First-principles data

Crystal; Space group; Case; Functional; Remark; Result; experiment
cubic MnFeNi6; Fm-3m, cubic; -; PBEsol; -; "electronic density of states near the Fermi level (within about 0.2 eV) 0.781 states/eV per atom; spin polarization near the Fermi level -38.96 %; highest spin moment of any atom 3.275 Bohr magnetons"; -
cubic SrTl; Pm-3m, cubic; -; PBE; -; "electronic density of states near the Fermi level (within about 0.2 eV) 0.611 states/eV per atom; average electron speed at the Fermi level 7.547 10⁵ m/s; free-carrier plasma energy averaged over all directions 5.376 eV; ρ × λ (directional average) 13.92 10⁻¹⁶ Ω m²"; -
C49 zirconium disilicide; -; -1% biaxial strain parallel to (001); r2SCAN; -; electronic density of states near the Fermi level (within about 0.2 eV) 0.184 states/eV per atom; -
delta-tungsten mononitride; -; -; r2SCAN; -; "electronic density of states near the Fermi level (within about 0.2 eV) 0.473 states/eV per atom; average electron speed at the Fermi level 7.488 10⁵ m/s"; -
cubic Ta4GeC3; P-43m, cubic; -; PBE; -; "electronic density of states near the Fermi level (within about 0.2 eV) 0.363 states/eV per atom; shear modulus (VRH average) 14.64 GPa; Hill-averaged Young's modulus 42.71 GPa; C11 243.2 GPa; C12 135.0 GPa; C44 3.48 GPa"; -
TiSnSe4; -; atomically thin sheet; LDA+SOC; doubtful; electronic density of states near the Fermi level (within about 0.2 eV) 0.214 states/eV per atom; -
beta-strontium disilicide; I4_1/amd, tetragonal; -; LDA (VWN); -; electronic density of states near the Fermi level (within about 0.2 eV) 0.279 states/eV per atom; -
TaNbMoSi6; P2; -; PBEsol; -; electronic density of states near the Fermi level (within about 0.2 eV) 0.319 states/eV per atom; -
hexagonal Ti6GaBSb; P-6, hexagonal; +1% strain applied along the [0001] axis; PBE; -; "electronic density of states near the Fermi level (within about 0.2 eV) 0.690 states/eV per atom; strain energy per atom 0.558 meV/atom; uniaxial stress (tension positive) 1.526 GPa"; -
tetragonal SnAl2; I4/mmm, tetragonal; at the lattice parameters of GaAl2; PBEsol; -; electronic density of states near the Fermi level (within about 0.2 eV) 0.408 states/eV per atom; -
orthorhombic TaTiMo2; Cmm2, orthorhombic; -; r2SCAN; -; "electronic density of states near the Fermi level (within about 0.2 eV) 1.032 states/eV per atom; average electron speed at the Fermi level 3.809 10⁵ m/s"; -
rhombohedral HfTi; R-3m, rhombohedral; -; PBEsol; -; "electronic density of states near the Fermi level (within about 0.2 eV) 1.620 states/eV per atom; average electron speed at the Fermi level 3.782 10⁵ m/s; relative total energy (C2 phase taken as zero) 93.93 meV/atom"; -
tetragonal Hf3TiCN3; I4mm, tetragonal; -; PBE; -; electronic density of states near the Fermi level (within about 0.2 eV) 0.306 states/eV per atom; -
hexagonal SnNbTe4; P-6m2, hexagonal; -; LDA; -; electronic density of states near the Fermi level (within about 0.2 eV) 0.887 states/eV per atom; -
A15 V3Ge; -; under uniaxial strain of +3% in the [111] direction, other dimensions fixed; AM05; -; electronic density of states near the Fermi level (within about 0.2 eV) 1.513 states/eV per atom; -
orthorhombic HfTaSi4; F222, orthorhombic; -; PBE; -; electronic density of states near the Fermi level (within about 0.2 eV) 0.233 states/eV per atom; -
Ag2Hg; P6/mmm; on the lattice of Ag2Bi; PBE+D3(BJ); -; electronic density of states near the Fermi level (within about 0.2 eV) 0.382 states/eV per atom; -
monoclinic Ta2AlCN2; Pm, monoclinic; -; rSCAN; -; electronic density of states near the Fermi level (within about 0.2 eV) 0.329 states/eV per atom; -
Zn3P2; Pn-3m; on the lattice of Zn3As2; PBE+D3; doubtful; electronic density of states near the Fermi level (within about 0.2 eV) 0.148 states/eV per atom; -
hexagonal CaPb2; P6_3/mmc, hexagonal; -; r²SCAN+SOC; -; electronic density of states near the Fermi level (within about 0.2 eV) 0.361 states/eV per atom; -
TaWCN; Pmm2; -; LDA; -; electronic density of states near the Fermi level (within about 0.2 eV) 0.096 states/eV per atom; -
tetragonal Cr2Tl; I4/mmm, tetragonal; -1.5% biaxial strain parallel to (001); PBEsol; -; "electronic density of states near the Fermi level (within about 0.2 eV) 0.920 states/eV per atom; average electron speed at the Fermi level 2.954 10⁵ m/s; strain energy per atom 2.985 meV/atom; direction-averaged in-plane stress σ_ip (positive for tension) -2.236 GPa"; -
rock-salt HfN; Fm-3m; -; PBE; -; "electronic density of states near the Fermi level (within about 0.2 eV) 0.312 states/eV per atom; average electron speed at the Fermi level 10.66 10⁵ m/s; shear modulus (VRH average) 154.6 GPa; Hill-averaged Young's modulus 389.5 GPa; C11 585.6 GPa; C12 112.7 GPa"; shear modulus 202 GPa (cubic), Young's modulus 498 GPa (rock salt, orientation average from single-crystal elastic constants), C11 679 GPa (295 K, neutron scattering), C12 119 GPa (295 K, neutron scattering)
Ce2LaO3; P-3m1; -; MS2; doubtful; electronic density of states near the Fermi level (within about 0.2 eV) 0.828 states/eV per atom; -